First-principles data

According to r²SCAN+rVV10, AgBiS2 in R-3m has a cell volume per atom of 21.9 Å3/atom. Experiment gives AgBiS2 (P-3m1) a volume of 22.79 Å³/atom (diffraction).

At the r²SCAN+rVV10 level, F6Pb2Zn in Cmce shows a cell volume per atom of 13.4 Å3/atom.

According to r²SCAN, Ba2Ga3Li2Pt12 in C2/m (treated as non-magnetic) has a cell volume per atom of 17.6 Å3/atom.

According to r²SCAN, CdMn3Te4 in I-42m has a cell volume per atom of 32.4 Å3/atom.

At the r²SCAN+U+rVV10 level, SrCaFe2O4 in P4/mmm shows a cell volume per atom of 13.0 Å3/atom.

At the rev-vdW-DF2 level, half-Heusler HfRhSb in F-43m shows a cell volume per atom of 20.5 Å3/atom.

At the r²SCAN level, hexagonal Al2O4Sr in P6_322 shows a cell volume per atom of 14.0 Å3/atom. When Al2O4Sr (P21) is measured, the volume is 13.71 Å³/atom (diffraction).

At the r²SCAN+U level, BaMnO6Si2 in Fdd2 shows a cell volume per atom of 16.2 Å3/atom.

At the HSE06 level, C2MgO6Sr in R32 shows a cell volume per atom of 11.7 Å3/atom.

At the r²SCAN level, K3P in P-3c1 shows a cell volume per atom of 35.0 Å3/atom.

According to r²SCAN+D4, BF6H2P in P1 has a cell volume per atom of 11.5 Å3/atom.

According to r²SCAN+D4, HHgI in P4/nmm has a cell volume per atom of 31.7 Å3/atom.